Simulation summary

compound	space group	system	theory	remark	result	measured
tetragonal BiHF₂	P4/mmm	-	PBEsol	-	density 4.697 g/cm^3; average nearest-neighbor distance 2.202 Å; length of lattice vector a 4.525 Å; c 4.282 Å; average distance from the Bi site to its 6 nearest neighbors 2.222 Å	-
tetragonal Zn₃SiO₅	P4/nmm	-1% biaxial strain in the (001) plane	PBE	-	effective mass of electrons 0.28 mₑ	-
K2PtC2	P-3m1	-	PBEsol	-	calculated energy band gap 0.87 eV	-
orthorhombic scandium tantalate	Cmc2₁	+3% biaxial strain in the (001) plane, other dimensions held	PBEsol	-	average nearest-neighbor distance 1.971 Å; smallest first-neighbour distance of scandium 2.046 Å; distance from scandium to the furthest atom in its first coordination sphere 2.660 Å	-
ThCr2Si2-type LaCo₂P₂	I4/mmm	-	PBEsol	-	net magnetization 0.18 Bohr magnetons per atom	saturation moment per atom = 0.16 μB
alpha-cristobalite silica	P4₁2₁2	+3% biaxial strain in the (110) plane	PBEsol	-	calculated energy band gap 6.16 eV	unstrained SiO2 (phase not stated): band gap = 9.0 eV (indirect)
trigonal Hf₂ZrBC₂	P3m1	-1% uniaxial strain along [0001]	PBE	-	mean atomic volume 13.1 Å³ per atom	-
tetragonal PtNiCu₄Ga₄ intermetallic	P4mm	-	PBE	doubtful: it includes the strain energy of another functional's geometry	E_form -0.12 eV per atom	-
δ′-dititanium nitride	-	+1.5% biaxial strain in the (001) plane	r2SCAN	-	mean atomic volume 12.8 Å³ per atom	unstrained Ti2N (I41/amd): volume = 12.58 Å³/atom (diffraction)
β′-AgZn	Pm3̄m	-	vdW-DF	-	calculated energy band gap 0.00 eV	AgZn (phase not stated): band gap = 0 eV (metallic, no gap)
tetragonal lanthanum niobate	P4̄m2	-	r2SCAN+rVV10	-	mean atomic volume 12.6 Å³ per atom	LaNbO4 (C2/c): volume = 13.95 Å³/atom (diffraction)
orthorhombic Na₆Cl₅Br	Cmmm	-1.5% biaxial strain in the (010) plane, other dimensions held	rev-vdW-DF2	-	effective mass of electrons 0.38 mₑ	-
SnSSe	P2/m	-	LDA	-	calculated energy band gap 0.57 eV	SnSSe (alloy, P-3m1): band gap = 1.59 eV (nanostructure, diffuse reflectance)
orthorhombic ordered SnS₀.₄Se₀.₄Te₀.₂	Imm2	-0.75% biaxial strain in the (010) plane	PET-OMat-S (machine-learned potential)	-	mean atomic volume 27.6 Å³ per atom	-
monoclinic NiCu intermetallic	C2/m	-1.2% uniaxial strain along [010]	CHGNet 0.3.0 (machine-learned potential)	-	strain energy 0.834 meV/atom; tension-positive uniaxial stress -2.006 GPa	-
rhombohedral scandium ruthenium bismuth oxide (Sc₂RuBiO₆)	R3	-	PBEsol	-	mean atomic volume 12.4 Å³ per atom	-
rhombohedral PtAuIn₄ intermetallic	R3̄m	-	PBEsol	-	calculated energy band gap 0.00 eV	-
tetragonal barium aluminum tin oxide (BaAl₂SnO₆)	P4/mmm	-	SevenNet-l3i5 (machine-learned potential)	without LO-TO splitting	highest phonon wavenumber at q = 0 (without LO–TO splitting) 826 cm⁻¹	-
W4CoCu	R-3m	-	LDA	-	DOS near E_F (about ±0.2 eV) 1.293 states/eV per atom; maximum spin magnetic moment on a single atom 0.000 μ_B	-
tetragonal lanthanum iridium germanide (LaIrGe₃)	I4mm	-	r2SCAN+rVV10	-	calculated energy band gap 0.00 eV	band gap = 0 eV (a metal, no gap)
wurtzite tin carbide	P6₃mc	-	PBE	-	lowest optical-branch frequency at the BZ center (negative for an imaginary mode) 97.53 cm⁻¹	-
trigonal TaW₃S₄Se₄	P3m1	-	LDA	doubtful: it includes the strain energy of another functional's geometry	E_form -0.85 eV per atom	-
orthorhombic ordered Ga₀.₄Al₀.₆P₀.₄As₀.₆	Imm2	-2% biaxial strain in the (100) plane	PBE	-	calculated direct band gap 1.328 eV	-
tetragonal LaIn₂Sn intermetallic	P4/mmm	-	PET-MAD-S 1.6 (machine-learned potential)	without LO-TO splitting	highest phonon wavenumber at q = 0 (without LO–TO splitting) 130 cm⁻¹	-